Computed values

compound	symmetry	case	method	remark	result	measured
Mg3O2Te	P-3m1	-	revPBE	-	mean atomic volume 15.1 Å^3/atom	-
SrCa3Zn2N4	Amm2	+0.75% biaxial strain in the (001) plane	DFT (r2SCAN)	-	maximum first-shell Sr–neighbour separation r_max 2.614 Å; lattice strain perpendicular to the (001) planes -0.299 %	-
K4ZnP2	C2221	+4.5% biaxial strain in the (001) plane, other dimensions held	DFT (r2SCAN)	-	average nearest-neighbour interatomic distance 2.907 Å; shortest Zn–neighbor distance in the first coordination shell 2.203 Å; maximum first-shell Zn–neighbour separation r_max 2.203 Å	-
21R-ZnS	R3m, #160	initially R3m, polymorph 1	DFT-PBEsol	-	mean atomic volume 19.2 Å^3/atom	ZnS (8-layer polytype, P63mc): volume = 19.71 Å³/atom (diffraction)
SnO	-	two-dimensional structure	DFT-PBE	-	electron affinity (EA) 2.70 eV	-
γ-PtBi₂	-	-	r²SCAN+D3(BJ)	-	mean atomic volume 25.9 Å^3/atom	PtBi2 (Pa-3): volume = 25.09 Å³/atom (diffraction)
AgSrAs	P4₂/mmc, #131	-	DFT (r2SCAN)	-	m_h* (harmonic average over directions) 0.594 m₀	-
A-Gd₂O₃	-	-	DFT-PBEsol	-	maximum local spin moment 7.008 Bohr magnetons	-
TaWNi₆	P6̄m2, #187	(0001) plane strained biaxially by -2.4%	DFT (r2SCAN)	-	lattice parameter along the a axis 4.934 Å; lattice constant c 4.344 Å; theoretical density 13.00 g/cc; average nearest-neighbour interatomic distance 2.446 Å; shortest Ni–neighbor distance in the first coordination shell 2.420 Å; maximum first-shell Ni–neighbour separation r_max 2.612 Å	-
MnPtNi₆	P4/mmm, #123	-	vdW-DF-C09	-	average DOS within approximately ±0.2 eV of the Fermi level 1.581 states/eV per atom; spin polarization ratio near the Fermi energy -28.86 %; maximum local spin moment 3.033 Bohr magnetons	-
Si₂CN₄	Aea2, #41	(001) plane strained biaxially by +1%	GFN1-xTB (tight binding)	doubtful	m_h* (harmonic average over directions) 2.647 m₀	-
K₂NiO₂	I4/mmm, #139	-	DFT (r2SCAN)	-	maximum local spin moment 1.301 Bohr magnetons	-